Calculated properties

PBEsol gives SrCu2N2 (space group P2/m, #10) (+1.5% (010) biaxial strain) an atomic volume of 14 Å^3/atom.
SevenNet-0 (machine-learned potential) predicts that SnSi3O8 (space group C2) has an atomic volume of 17 Å^3/atom.
PBE+U gives GdOs2Pd2B4 (space group P4_2, #77) an atomic volume of 13 Å^3/atom.
LDA predicts that Ge2Ga2S5 (space group P-3m1, #164) has an atomic volume of 18 Å^3/atom.
MACE-MPA-0 (machine-learned potential) gives YAl3O6 (space group C2/m) (+0.75% biaxial strain in the (001) plane) an atomic volume of 12 Å^3/atom.
Experimentally, HgAl2S4 (I-4) has a volume of 22.07 Å³/atom (diffraction). PET-OMat-S (machine-learned potential) predicts that defect chalcopyrite HgAl2S4 has an atomic volume of 23 Å^3/atom.
MACE-MPA-0 (machine-learned potential) predicts that Au3TaS2Te2 (space group Cmm2, #35) (-2.4% (010) biaxial strain) has an atomic volume of 28 Å^3/atom.
In experiments on NiSe (P63/mmc), the volume is 15.51 Å³/atom (diffraction). LDA predicts that NiAs-type nickel(II) selenide has an atomic volume of 14 Å^3/atom.
PBEsol predicts that AgPb (space group Pm-3m, #221) has an atomic volume of 23 Å^3/atom.
SevenNet-l3i5 (machine-learned potential) predicts that YNi2P2 (space group I4/mmm) has an atomic volume of 14 Å^3/atom.
PBEsol predicts that CdCu3S4 (space group P3m1, #156) has an atomic volume of 19 Å^3/atom.
r2SCAN predicts that Rb2O6IBr (space group R3m) (+0.5% biaxial strain in the (10-10) plane) has an atomic volume of 19 Å^3/atom.